PBEsol+DMFT gives In4 Ni2 Pt1 (space group R-3m, #166) a maximum PM-phase persistent d-shell moment of 0.061 μB, a max. d-shell μ_inst of 0.965 μB and a quasiparticle mass renormalisation of 1.165.
MACE-MPA-0 (machine-learned potential) predicts that Cu1 Ga1 V2 (space group Ama2, #40) has a bulk modulus B0 of 120 GPa.
DFT (LDA) gives C2H6Hg (space group P21/c) (at 0.5 GPa) (remark: doubtful) an electron effective mass of 1.57 mₑ.
r2SCAN+SOC gives Ag2 Mg1 Y1 (space group P4/mmm, #123) a N(E) within ~0.2 eV of EF of 0.537 states/eV per atom and a mean magnitude of the group velocity on the Fermi surface of 6.228 10⁵ m/s.
WC gives Pd1 Y1 (space group Cmcm, #63) (remark: doubtful: it includes the strain energy of another functional's geometry) an E_f of -0.90 eV/atom. Measurements on Pd1 Y1 (phase not stated) find a formation enthalpy of -190 kJ/mol (298 K, high temperature calorimetry).
Vashishta (force field) gives quartz (silica) (space group P3_221, #154) (+2.4% [11-20]/[0001] shear strain) an E_strained − E_unstrained of 0.723 meV/atom and a tangential stress of 0.761 GPa.
PBEsol+DMFT predicts that ruthenium(IV) oxide (space group P4_2/mnm, #136) (+2.25% [100]/[001] shear strain) has a maximum PM-phase persistent d-shell moment of 0.688 μB, a max. d-shell μ_inst of 1.673 μB and a quasiparticle mass renormalisation of 1.699.
PET-MAD-S 1.6 (machine-learned potential) predicts that Au1 Cd2 La1 Pt1 (space group P4/nmm, #129) has a C44 of 33.46 GPa, a Voigt-Reuss-Hill Poisson ratio ν_VRH of 0.362, a longitudinal sound velocity vl (polycrystalline) of 3.247 km s⁻¹, an aggregate shear-wave velocity VS of 1.509 km s⁻¹ and a Debye temperature from elastic wave velocities of 178.6 K.
OFR2 gives Au4 In3 Sb3 (space group P3m1, #156) (biaxially strained by -1% in the (0001) plane) a N(E) within ~0.2 eV of EF of 0.370 states/eV per atom.
r2SCAN0 predicts that Be2 Hg1 Te5 Zn2 (space group I-4m2, #119) has a calculated smallest valence-to-conduction band gap at the same k-point of 2.951 eV.
hybrid DFT (HSE06) predicts that Cs1 Hg1 Li1 Te2 (space group I-4m2, #119) has an atomic volume of 34.4 Å³ per atom.
hybrid DFT (HSE06) gives As3 In2 Y1 (space group I4/mmm, #139) a N(E) within ~0.2 eV of EF of 0.312 states/eV per atom.
DFT-PBEsol gives ordered Hg0.5Cd0.5Se0.5Te0.5 (space group R3m, #160) (at the lattice parameters of HgMgSeTe) a min. optical phonon freq. at Γ (imag. as negative) of 20.35 cm-1.
DFT (LDA) predicts that La1 Mg1 Ni4 (space group F-43m, #216) (biaxially strained by -3% in the (001) plane) has a N(E) within ~0.2 eV of EF of 0.962 states/eV per atom.
DFT-PBEsol gives B1 In5 P3 Sb3 (space group P3m1, #156) a bulk modulus B0 of 57 GPa.
DFT (LDA) predicts that alpha-silver gallium oxide has an atomic volume of 11.7 Å³ per atom. Experimentally, AgGaO2 (Pna21) has a volume of 13.59 Å³/atom (293 K, diffraction).
EAM (force field) gives Co4 Cu1 Pt1 (space group P-6, #174) a min. optical phonon freq. at Γ (imag. as negative) of 115.2 cm-1.
PBEsol+D3(BJ) gives Al2 Se4 Te1 (space group C2/m, #12) a calculated band gap Eg of 1.20 eV.
DFT (LDA) predicts that C18F12 (space group C2/c) has an atomic volume of 11.0 Å³ per atom.
optB88-vdW gives Al1 Cu1 Se4 Sn1 (space group Imma, #74) (remark: doubtful: it includes the strain energy of another functional's geometry) an E_f of -0.51 eV/atom.
DFT-PBEsol predicts that neptunium tetrabromide (space group I4_1/amd, #141) has an E_f of -1.29 eV/atom. Measurements on NpBr4 (C2/m) find a formation enthalpy of -773.3 kJ/mol (298.15 K, solution calorimetry in HCl).
DFT (r2SCAN) gives Al4 As4 B3 P3 (space group R3m, #160) an electron effective mass of 0.21 mₑ.
TM predicts that CaPb2 (space group R-3m) has a N(E) within ~0.2 eV of EF of 0.240 states/eV per atom and a mean magnitude of the group velocity on the Fermi surface of 5.211 10⁵ m/s.
DFT-PBEsol gives Au6 Ni1 Pd1 (space group I4/mmm, #139) an atomic volume of 15.9 Å³ per atom.
SevenNet-l3i5 (machine-learned potential) gives Pt2Se3 (space group R-3m) (remark: doubtful: it includes the strain energy of another functional's geometry) an E_f of -0.26 eV/atom.
PET-OMAD-S (machine-learned potential) gives Mg1 Pb4 S4 Se1 (space group R3m, #160) an E_f of -0.69 eV/atom.
r2SCAN+D3(BJ) gives C8H8Sb2Se2 (space group C2/c, #15) (at 3 GPa) a calculated band gap Eg of 0.00 eV.
DFT-PBEsol gives niobium dioxide (space group Pbca, #61) a reflectivity R(λ = 589 nm) of 41.87 %, an index of refraction n for 589 nm light of 2.134, an imaginary refractive index (589 nm) of 2.205, an index of refraction n for 193 nm light of 1.741 and an imaginary refractive index (193 nm) of 1.181.
DFT-PBEsol predicts that m-hafnia has a calculated smallest valence-to-conduction band gap at the same k-point of 4.040 eV. As measured, it has a smallest direct gap of 5.61 eV (monoclinic, powder, 300 K, diffuse reflectance).
DFT (r2SCAN) predicts that As2 Fe1 U1 (space group P4/nmm, #129) (+1% uniaxial strain parallel to [100]) (remark: doubtful) has a longitudinal stress in uniaxial tension (+) or compression (−) of 0.841 GPa.
PET-OMat-S (machine-learned potential) predicts that Ru2 Sn1 Y3 (space group P4/mmm, #123) has an atomic volume of 22.1 Å³ per atom.
DFT (r2SCAN) predicts that TiTaO4 (space group I-4m2) (-0.8% biaxial strain in the (001) plane) has an a of 3.879 Å, a lattice parameter c of 9.963 Å, a ρ of 6.486 g/cc, an average nearest-neighbor distance of 1.988 Å, a minimum first-shell coordination distance d_min of Ta of 1.981 Å and a longest Ta–neighbour distance in the first coordination sphere of 1.992 Å.